First-principles data

With SevenNet-0+D3(BJ) (machine-learned potential), we obtain for SrCaF4 (R-3m) an average volume per atom of 15.1 Å^3/atom. Calculations on TaTe4 (P4/mcc) with DFT (PBE) yield an average volume per atom of 31.1 Å^3/atom. Experimentally, TaTe4 (P4cc) has a volume of 28.89 Å³/atom (diffraction). With MACE-MPA-0 (machine-learned potential), we obtain for Ta3NbO10 (Pm) an average volume per atom of 17.5 Å^3/atom. Calculations on SiO2 (I-4) with SevenNet-0 (machine-learned potential) yield an average volume per atom of 16.7 Å^3/atom. Measurements on SiO2 (P3121) find a volume of 12.62 Å³/atom (diffraction). With DFT (PBE), we obtain for KNaAu2S2 (Amm2) an average volume per atom of 27.8 Å^3/atom. Calculations on cubic BaSnO3 (Pm-3m) with PET-OMAD-S+D3(BJ) (machine-learned potential) yield an average volume per atom of 13.8 Å^3/atom. In experiments on it, the volume is 13.87 Å³/atom (diffraction). Calculations on ZrCl4 (P2/c) with PET-OMat-S+D3(BJ) (machine-learned potential) yield an average volume per atom of 27.7 Å^3/atom. In experiments on ZrCl4 (P2/c), the volume is 27.82 Å³/atom (diffraction). With DFT (PBEsol), we obtain for ScInGa2O6 (R3) an average volume per atom of 10.8 Å^3/atom. Calculations on B2 MgY (Pm-3m) with DFT (LDA) yield an average volume per atom of 25.9 Å^3/atom. In experiments on it, the volume is 27.20 Å³/atom (diffraction). With DFT (PBEsol), we obtain for MgAl (Fd-3m) an average volume per atom of 19.1 Å^3/atom. With DFT (PBE), we obtain for LaScO3 (P3m1) an average volume per atom of 14.2 Å^3/atom. In the lab, LaScO3 (Pnma) shows a volume of 13.31 Å³/atom (diffraction). Calculations on BiSeBr (Pnma) with PET-OMAD-S (machine-learned potential) yield an average volume per atom of 30.0 Å^3/atom. Calculations on ScInN2 (P4/mmm) with LAK yield an average volume per atom of 12.4 Å^3/atom. With WC, we obtain for CdSb (Pbca) an average volume per atom of 28.6 Å^3/atom. Experiment gives it a volume of 28.46 Å³/atom (diffraction). With PET-MAD-S 1.6 (machine-learned potential), we obtain for Ta2VC3 (Immm) an average volume per atom of 10.4 Å^3/atom. Calculations on CoAuSi4 (R-3m) with DFT (PBE) yield an average volume per atom of 15.3 Å^3/atom. Calculations on Al2AsSb (Cm) with SevenNet-l3i5 (machine-learned potential) yield an average volume per atom of 27.1 Å^3/atom. With DFT (PBEsol), we obtain for CdMgSTe (P3m1) an average volume per atom of 28.5 Å^3/atom. Calculations on L10 CuPd (P4/mmm) with DFT (PBE) yield an average volume per atom of 13.7 Å^3/atom. When CuPd (Pm-3m) is measured, the volume is 13.34 Å³/atom (diffraction). Calculations on zincblende GaAs (F-43m) with PET-MAD-S 1.6 (machine-learned potential) yield an average volume per atom of 22.8 Å^3/atom. In experiments on it, the volume is 22.59 Å³/atom (diffraction). With DFT (r2SCAN), we obtain for PtNiAl2 (I4/mmm) an average volume per atom of 13.2 Å^3/atom. With DFT (PBE), we obtain for Ga4AlAs4Sb (Imm2) an average volume per atom of 24.9 Å^3/atom. With SevenNet-l3i5 (machine-learned potential), we obtain for K2RhF6 (P-3m1) an average volume per atom of 15.8 Å^3/atom. Calculations on HfZrSe4 (I-4m2) with DFT (PBEsol) yield an average volume per atom of 25.4 Å^3/atom. With DFT (PBE), we obtain for body-centered cubic V an average volume per atom of 13.6 Å^3/atom. As measured, it has a volume of 13.72 Å³/atom (diffraction). Calculations on Cu3Au-type PtCu3 with DFT (PBE) yield an average volume per atom of 13.0 Å^3/atom. Calculations on LaCuGe (P63/mmc) with DFT (PBEsol) yield an average volume per atom of 21.2 Å^3/atom. With PET-OMat-S (machine-learned potential), we obtain for AlGa3P4 (P-43m) an average volume per atom of 20.9 Å^3/atom. With DFT (PBE), we obtain for Cd2Mg3ZnO6 (Cm) an average volume per atom of 13.7 Å^3/atom. With WC, we obtain for Be3La2As4 (P-6m2) an average volume per atom of 23.6 Å^3/atom. With MACE-MPA-0 (machine-learned potential), we obtain for SnGe4CSi14 (P1) an average volume per atom of 20.5 Å^3/atom. Calculations on RhAuPb4 (I422) with PET-OMAD-S (machine-learned potential) yield an average volume per atom of 23.4 Å^3/atom.